Simulation summary

| Compound | Symmetry | Case | Functional | Remark | Result | experiment |
|---|---|---|---|---|---|---|
| Si3GeTe4I4 | P1, No. 1 | -2.25% biaxial strain in the (010) plane, other dimensions held | HSE06+D3(BJ) | - | theoretical min. direct gap 1.316 eV; energy difference ΔE with respect to the unstrained lattice 5.045 meV/atom; mean in-plane stress σ_∥ (positive = tensile) -1.189 GPa | - |
| Ag2AlBS4 | I-4 | - | optB88-vdW | doubtful: it includes the strain energy of another functional's geometry | formation energy per atom -0.65 eV per atom | - |
| Cd4SnSiO8 | F-43m, No. 216 | - | PET-OMAD-S (machine-learned potential) | - | bulk modulus B 147 GPa | - |
| CsRbAu2Te2Se4 | C2, No. 5 | +0.5% uniaxial strain along [100] | TASK | - | theoretical bandgap 1.85 eV | - |
| Sb2SnSe5 | P1, No. 1 | - | evGW@r²SCAN | - | theoretical min. direct gap 2.784 eV | - |
| chromium germanide (CrGe) | P213, No. 198 | +1.5% biaxial strain in the (001) plane, other dimensions held | rev-vdW-DF2+SOC | - | density of states N(E) averaged over approximately E_F ± 0.2 eV 1.022 states/eV per atom; maximum site-projected spin moment 1.089 Bohr magnetons; maximum absolute local orbital moment 0.004 Bohr magnetons | - |
| Pd-Pb compound Pd5Pb7 | I4mm, No. 107 | - | GGA-PBEsol | - | elastic stiffness c33 103.6 GPa; elastic stiffness c44 17.45 GPa; ν_H 0.391; polycrystalline P-wave velocity 3.035 km/s; transverse elastic wave velocity in the polycrystal 1.285 km/s; elastic-constant Debye temperature T_D 152.9 K | - |
| Pb3Sn2Se2Te3 | Imm2 | - | r²SCAN | - | formation energy per atom -0.46 eV per atom | - |
| MoSeTe | R3m | +1.5% biaxial strain in the (0001) plane | vdW-DF-cx | - | energy difference ΔE with respect to the unstrained lattice 5.406 meV/atom; mean in-plane stress σ_∥ (positive = tensile) 2.601 GPa | - |
| scandium sulfide (Sc2S3) | C2/m, No. 12 | -2.25% uniaxial strain along [010] | DD-r²SCANH | - | theoretical bandgap 2.25 eV | unstrained Sc2S3 (Fddd): band gap = 2.53 eV (powder, diffuse reflection spectroscopy) |
| Y3InO | Pm-3m | - | r²SCAN | - | ν_H 0.257; polycrystalline P-wave velocity 5.045 km/s; transverse elastic wave velocity in the polycrystal 2.887 km/s; elastic-constant Debye temperature T_D 342.2 K | - |
| W-Ti-Cu-Al compound W2Ti2CuAl3 | P4mm, No. 99 | - | GGA-PBEsol | - | bulk modulus B 160 GPa | - |
| CaNbSbO6 | Cm, No. 8 | - | GGA-PBEsol | - | transverse elastic wave velocity in the polycrystal 3.169 km/s; elastic-constant Debye temperature T_D 438.5 K | - |
| molybdenum chloride (MoCl6) | P-31m, No. 162 | at 2 GPa | HSE06+D3 | without LO-TO splitting | ω_max(Γ) 411 cm⁻¹ | - |
| ScIr2AuB2 | Cmmm | - | HSE | - | density of states N(E) averaged over approximately E_F ± 0.2 eV 0.233 states/eV per atom | - |
| Nb-Co-Ga compound NbCoGa2 | P4/mmm, No. 123 | -3% uniaxial strain along [100] | HSE | - | mean atomic volume 14.0 Å³/atom | - |
| VSn3S5Se3 | Pm | - | vdW-DF-cx | - | net magnetic moment μ 0.04 μB/atom | - |
| lead oxide (Pb3O4) | Pbam, No. 55 | -0.75% biaxial strain in the (100) plane | M06-SX | - | theoretical min. direct gap 2.691 eV | - |
| β1-Cu3Al | Fm-3m, No. 225 | -0.75% uniaxial strain along [111] | HSE | - | density of states N(E) averaged over approximately E_F ± 0.2 eV 0.220 states/eV per atom; mean Fermi velocity ⟨v_F⟩ 14.38 10⁵ m/s; energy difference ΔE with respect to the unstrained lattice 0.289 meV/atom; stress along the uniaxial loading direction (positive for tension) -1.400 GPa | - |
| LaPtSbO6 | P312 | +1.6% biaxial strain in the (0001) plane, other dimensions held | r²SCAN | - | ε_s 14.3 | - |
| In2AlP3 | P-3m1 | -3% biaxial strain in the (0001) plane, other dimensions held | GGA-PBEsol | - | c-axis resistivity–mean free path product 11.62 10⁻¹⁶ Ω m²; energy difference ΔE with respect to the unstrained lattice 23.27 meV/atom; mean in-plane stress σ_∥ (positive = tensile) -7.157 GPa | - |
| Hg2GeO4 | Fddd | - | HISS | - | theoretical bandgap 3.24 eV | - |
| Li2CsCl3 | Immm | on the lattice of Li2TlCl3 | PET-MAD-S 1.6 (machine-learned potential) | without LO-TO splitting | ω_max(Γ) 372 cm⁻¹ | - |
| Pt-Mg compound Pt3Mg | Cmmm, No. 65 | - | rev-vdW-DF2 | - | lowest optical phonon frequency at Γ (imaginary shown as negative) 74.88 cm⁻¹ | - |
| zinc-blende BeS | F-43m, No. 216 | - | PET-OMat-S (machine-learned potential) | without LO-TO splitting | ω_max(Γ) 556 cm⁻¹ | - |
| zirconium aluminum nitride (Zr2AlN) | R-3m, No. 166 | - | MS0 | - | mean atomic volume 16.4 Å³/atom | - |
| W-Ru-Al compound WRu3Al2 | P4/mmm, No. 123 | -1% biaxial strain in the (100) plane | r²SCAN+SOC | - | mean atomic volume 13.7 Å³/atom | - |
| chalcopyrite ZnSnP2 | I-42d, No. 122 | - | GGA-PBEsol | - | formation energy per atom -0.19 eV per atom | formation enthalpy = -86.6 kJ/mol, or -0.224 eV/atom |
| In5B2Sb3As4 | R3m, No. 160 | - | r²SCAN | - | density ρ 5.600 g/cm^3; average nearest-neighbor distance ⟨d_NN⟩ 2.494 Å; unit-cell edge length a 4.202 Å; unit cell dimension c 73.35 Å; B-site bond length averaged over the 4 nearest neighbours 2.421 Å | - |
| La2SeSO6Cl2 | Pm, No. 6 | - | GGA-PBEsol | doubtful: two programs disagree under PBEsol | effective mass of electrons 3.18 m0 | - |
| β-KrF2 | - | at 1.5 GPa | rVV10 | - | mean atomic volume 18.4 Å³/atom | - |
| AuAl | Pnma | - | HISS | doubtful: it relaxed to a cell whose proportions differ from the given one's by over 8% | mean atomic volume 17.0 Å³/atom | - |